r2SCAN predicts that Hf4N4W (I4/m) has a volume per atom of 12 Å^3/atom.
r2SCAN gives Ba2HfO6Sn (Fm-3m) a magnetization M of 0.0 μB/atom.
r²SCAN+rVV10 predicts that Br2NaO4Sb3 (Amm2) has a rigidity modulus of 32 GPa and a Young's modulus of 81 GPa.
r²SCAN+rVV10 with independent particles and HSE06's gap, at long wavelengths gives ordered MgTe0.75S0.25 (Pmm2) an IPA birefringence Δn(0) in the static limit of 0.013 and an independent-particle refractive index in the long-wavelength limit of 2.22.
DD-r²SCANH with spin-orbit coupling predicts that Lu4O12Zr3 (P-1) has a calculated band gap Eg of 6.8 eV.
r²SCANh gives Bi2O5Ti (Cmc21) an ε(0) of 33.
r2SCAN predicts that Cr8O21 (P-1) has a largest local moment of 2.17 μ_B, a magnetic polarization J of 0.00 T and a min(E_non-FM) − EFM of -27 meV per magnetic atom.
HSE06 gives Sr2CuGaO3S (P4/nmm) a calculated smallest direct band-gap energy Eg,dir of 2.05 eV, a density ρ of 5.49 g/cm^3 and a formation energy ΔEcp relative to the most competing phases of 18 meV/atom. Experimentally, it has a band gap of 2.43 eV (powder, diffuse reflectance).